Computed values

With GGA-PBEsol, we obtain for a neutral zirconium-site vacancy in hafnium zirconium oxide HfZrO$_4$ (space group P2$_1$/m) (24-atom supercell) (remark: doubtful) a total magnetization of the cell of 0.002 μ_B and a largest on-site spin moment of 0.001 μ_B. Calculations on neutral interstitial lithium in lithium copper oxide Li$_2$CuO$_2$ (space group Immm) (25-atom supercell) with GGA-PBE yield a total magnetization of the cell of 4 μ_B and a largest on-site spin moment of 0.478 μ_B. With r²SCAN, we obtain for Rb substituting for Ba in Ba2NaOsO6 (space group Fm-3m) (1 in 8) a largest on-site spin moment of 0.325 μ_B. Calculations on the (11$\bar{2}$0) surface plane of indium scandium zinc oxide InScZnO$_4$ (space group R3m) (6.8 Å thick layer) with GGA-PBEsol yield a CBM depth below vacuum of 3.60 eV. Calculations on HfGeSi$_4$N$_8$ (space group I$\bar{4}$) with GGA-PBEsol yield a theoretical electronic band gap of 2.49 eV. With PET-MAD-S 1.6 (machine-learned potential), we obtain for a (0001)-oriented intermetallic Mn$_3$Ir surface (space group P6$_3$/mmc) (7.9 Å thick layer) a γ$_{surf}$ of 2.83 J m-2. Experimentally, InGaO3 (P63/mmc) has a volume of 11.42 Å³/atom (diffraction). Calculations on monoclinic InGaO$_3$ (space group C2/m) with GGA-PBE yield a V/N of 12.9 Å^3/atom. With GGA-PBE, we obtain for HfTi$_2$Si$_3$O$_{12}$ (space group P1) a theoretical electronic band gap of 4.19 eV.